DFT results

Formula; Space group; System; Method; Remark; Result; experimental value
Ca2SiGeO6; Fm-3m; -; HSE06; doubtful: it includes the strain energy of another functional's geometry; CaSiO₃–CaGeO₃ mixing energy (Pm3̄m endmembers as reference) 0.938 meV/atom; -
NaAsTi₂O₆; C2/m, No. 12; -; PBEsol+U; -; CBM effective mass 1.20 m0; -
ZnFeP₂O₇; P1, No. 1; -; HSE06; -; formation energy -2.13 eV per atom; -
CsNdO₂; R3̄m, No. 166; at 8 GPa; PBE0-1/3; -; magnetic moment 0.75 μ_B/atom; -
Cu3AuZn4; P4/mmm; on the lattice of Pt3AuZn4; HISS+SOC; -; computed band gap 0.00 eV; -
LuAg₂GaS₄; I4̄, No. 82; -; HSE12s; -; bulk elastic modulus 57 GPa; -
TiNbAlC; P6₃mc, No. 186; -; rev-vdW-DF2; -; density of states within about 0.2 eV of the Fermi energy 0.341 states/eV per atom; -
Hg₃As₂I₂; C2/m, No. 12; -; r2SCAN+D3(BJ); -; "a-axis length 12.85 Å; b-axis length 3.995 Å; lattice parameter c 8.648 Å; density 7.647 g/cm³; mean nearest-neighbour (NN) spacing 2.671 Å; angle β between the conventional lattice vectors a and c 100.4 deg"; -
KRbCa₂AsSb; P4mm, No. 99; -; r2SCAN+D4; -; mean atomic volume 36.8 Å³ per atom; -
β-Sn; I41/amd; +1.6% biaxial strain in the (100) plane, other dimensions held; GFN1-xTB (tight binding); doubtful; "strain energy per atom -63.79 meV/atom; half-trace of the in-plane stress tensor (compression negative) -3.089 GPa"; -
WTaTiC₃; P6̄, No. 174; -; PBEsol; -; formation energy -0.19 eV per atom; -
B19 MoRh; Pmma; -; PBEsol+SOC; -; computed band gap 0.00 eV; MoRh (phase not stated): band gap = 0 eV (a metal, no gap)
Cd₄ZnSTe₄; R3m, No. 160; -1% equibiaxial strain in (112̄0); PET-MAD-S 1.6 (machine-learned potential); -; "strain energy per atom 1.511 meV/atom; half-trace of the in-plane stress tensor (compression negative) -0.735 GPa"; -
Sb₂S₃; P3̄m1, No. 164; -; B3LYP; -; computed band gap 1.53 eV; Sb2S3 (orthorhombic, Pnma): band gap = 1.7 eV (300 K)
thortveitite-type Sc₂Ge₂O₇; -; -1.5% equibiaxial strain in (100); PBEsol; -; computed lowest direct bandgap 4.438 eV; -
Ti3Mn; Immm; at 3 GPa; r2SCAN; -; computed band gap 0.00 eV; -
PbRuTeO₆; P312, No. 149; -2% equibiaxial strain in (0001); LDA; -; largest on-site spin moment 1.351 μ_B; -
Ga2PSb; R3m; +1.2% biaxial strain in the (0001) plane; r2SCAN; -; mean atomic volume 24.9 Å³ per atom; -
γ-TiCu; -; -1.2% equibiaxial strain in (100); HSE06; -; "density of states within about 0.2 eV of the Fermi energy 0.423 states/eV per atom; average band velocity magnitude at EF 4.928 10⁵ m/s; strain energy per atom 2.413 meV/atom; half-trace of the in-plane stress tensor (compression negative) -2.375 GPa"; -
Ru₂Ni; I4/mmm, No. 139; constrained to the Ru₂Pt lattice; r2SCAN; -; "mean nearest-neighbour (NN) spacing 2.664 Å; ⟨dNN⟩ (Ni site, 12-fold coordination) 2.737 Å"; -
Zn₃In₂O₆; R3m, No. 160; +3% equibiaxial strain in (0001); LDA; -; computed band gap 0.50 eV; unstrained Zn3In2O6 (lamellar, wurtzite-type ZnO slabs interspersed with InO3 lamella, R-3m): band gap = 2.6 eV
Mg3Cd3Se2Te4; P3m1; -; DD-RSH-CAM; -; computed lowest direct bandgap 2.147 eV; -
wolframite InTaO₄; -; applied [100]–[010] shear of +4.5%; r2SCAN; without LO-TO splitting; ω_max(Γ) 824 1/cm; unstrained InTaO4 (P2/c): highest zone-centre phonon = 829 cm⁻¹ (powder, Raman scattering)
Fe2Al3; I4/mmm; -; PBEsol; -; "a-axis length 2.913 Å; lattice parameter c 14.24 Å; density 5.293 g/cm³; mean nearest-neighbour (NN) spacing 2.427 Å; average nearest-neighbor distance around Fe (CN = 8) 2.458 Å"; -